Benchmark for triclinic BiNiO3

Curie-Weiss temperature. Experiment gives -262 K (perovskite). Calculations give -337 K with DFT-r2SCAN.

Curie temperature. Experiment gives 290 K (perovskite). Calculations give 252 K with DFT-r2SCAN.

Band gap. In the lab it is 1.1 eV (triclinic distorted perovskite, powder, soft X-ray emission and absorption). Calculations give 0.95 eV with GW (G0W0 from r²SCAN), 0.89 eV with r²SCAN+U, 1.36 eV with r²SCANh, 1.52 eV with DFT-HSE06 and 0.81 eV with r²SCAN+U+rVV10.